First-principles data

- WSeTe, freestanding sheet, +1% uniaxial strain in its plane, at right angles to a shortest lattice vector: GGA-PBEsol directionally averaged hole effective mass (harmonic mean) 0.438 mₑ, E(ε) − E(0) 0.988 meV/atom, uniaxial membrane stress (negative in compression) 1.060 N/m
- wurtzite BeO (P63mc, #186): Tersoff (force field) lowest optical-branch frequency at the BZ center (negative for an imaginary mode) 396.2 cm⁻¹
- hexagonal La2O2S, +1.5% biaxial strain in the (0001) plane, other dimensions held: GGA-PBE nearest-neighbor distance averaged over all atoms 2.542 angstrom, minimum first-shell coordination distance d_min of S 3.084 angstrom, longest S bond length in the first coordination shell 3.084 angstrom
- BaCoCO2 (P4/mmm, #123): GGA-PBE crystal density 6.133 g cm⁻³, nearest-neighbor distance averaged over all atoms 2.129 angstrom, a 4.240 angstrom, unit-cell edge length c 3.619 angstrom, average of the 12 shortest interatomic distances from the Ba site 2.857 angstrom
- ordered AlAs0.5Sb0.5 (P3m1, #156): r²SCAN theoretical electronic band gap 0.9 eV
- BP (F-43m, #216), on the lattice of BAs: GGA-PBE nearest-neighbor distance averaged over all atoms 2.087 angstrom, average of the 4 shortest interatomic distances from the P site 2.087 angstrom
- EuMoB3 (P21/m): PBE+U formation enthalpy -0.3 eV per atom
- ordered Cd0.25Zn0.75S (P3m1, #156): HSE06@PBE theoretical electronic band gap 2.5 eV; vs measured: Cd0.25Zn0.75S (alloy, P63mc): band gap = 3.2 eV (film, optical absorption)
- Sn3GeSi2N8 (Imm2, #44), -0.8% biaxial strain in the (010) plane: GGA-PBEsol theoretical electronic band gap 0.8 eV
- double perovskite MgLa2TiO6, at 6 GPa: GGA-PBE cell volume per atom 12 Å³ per atom; vs measured: MgLa2TiO6 (P21/c) at ambient pressure: volume = 12.10 Å³/atom (diffraction)
- Mo3Ag intermetallic (Pm-3n, #223): optB88-vdW (remark: doubtful: it includes the strain energy of another functional's geometry) formation enthalpy 0.5 eV per atom
- BiNbS2Se2 (P3m1, #156): GGA-PBE theoretical electronic band gap 0.0 eV
- potassium nickel fluoride (K2NiF4) (I4/mmm, #139): LDA formation enthalpy -2.7 eV per atom
- Bi5SbS9, freestanding sheet, +1% biaxial strain in its plane: HSE03 theoretical electronic band gap 1.2 eV
- hafnium zirconium titanium nitride (HfZr2TiN4) (Imm2, #44), +1.5% biaxial strain in the (001) plane, other dimensions held: PET-MAD-S 1.6 (machine-learned potential) E(ε) − E(0) 9.558 meV/atom, average in-plane stress (σxx + σyy)/2 (tensile > 0) 8.771 GPa
- strontium titanium oxide (SrTiO3) (Amm2, #38): GW (G0W0@PBE) theoretical electronic band gap 3.6 eV; vs measured: SrTiO3 (perovskite): band gap = 3.2 eV (approximate value)